chromium aluminum chloride (CrAlCl₆) (space group R-3, rhombohedral)
functional: PBEsol
atomic volume: 20 Å³/atom

Cu$_2$Pt (space group Fm$\bar{3}$m, No. 225)
functional: LDA
atomic volume: 15 Å³/atom

Mg3Cd3SeTe5 (space group P3m1)
functional: PBEsol
atomic volume: 33 Å³/atom

CoGa$_3$Ni$_2$Zr$_3$ (space group P$\bar{6}$2m, No. 189)
functional: PBEsol
atomic volume: 15 Å³/atom

Au$_3$PdTa$_2$ (space group P4mm, No. 99)
functional: optB88-vdW
atomic volume: 17 Å³/atom

GaO (space group I4/mmm, No. 139)
functional: r²SCAN
atomic volume: 14 Å³/atom

Mg2Si (space group Fm-3m)
functional: HSE06
atomic volume: 21 Å³/atom
experimental value: volume 21.34 Å³/atom (diffraction)

Al$_2$Ga$_4$N$_3$P$_3$ (space group C222, No. 21)
functional: MACE-MPA-0 (machine-learned potential)
atomic volume: 16 Å³/atom

CdMgO$_3$Zn (space group P3m1, No. 156), +0.75% uniaxial strain along [1-100]
functional: r2SCAN-L
atomic volume: 13 Å³/atom

CsCu (space group Pm$\bar{3}$m, No. 221)
functional: r²SCAN
atomic volume: 40 Å³/atom

cubic perovskite Br$_3$CaCs (space group Pm$\bar{3}$m, No. 221), +1% uniaxial strain along [001]
functional: AM05
atomic volume: 38 Å³/atom

CoZnSn2O6 (space group R3)
functional: SevenNet-l3i5 (machine-learned potential)
atomic volume: 12 Å³/atom

Bi$_2$BrLaO$_4$ (space group P4/mmm, No. 123)
functional: rev-vdW-DF2
atomic volume: 18 Å³/atom

SSeSn$_3$Te$_3$Zn$_2$ (space group Cm, No. 8)
functional: HSE06
atomic volume: 31 Å³/atom

NiSi$_4$Ti (space group P4/mmm, No. 123)
functional: SCAN+rVV10
atomic volume: 14 Å³/atom

Cd$_2$Mg$_3$S$_2$Te$_3$ (space group R3m, No. 160)
functional: r2SCAN+rVV10
atomic volume: 30 Å³/atom